Simulation summary

Compound	Symmetry	System	Functional	Ionisation energy [eV]	experimental value
CuInSe2	Pmn21	(100) surface, 8.3 Å film	PBE+D3(BJ)	4.92	CuInSe2 (I-42d): ionisation energy = 5.65 eV (single crystal, (011) face, photoelectron spectroscopy)
rocksalt barium selenide	-	(1 1 0) face, film 4.7 angstroms in thickness	GGA-PBE	4.26	BaSe (cubic, Fm-3m): ionisation energy = 4.7 eV (298 K, photoelectric threshold)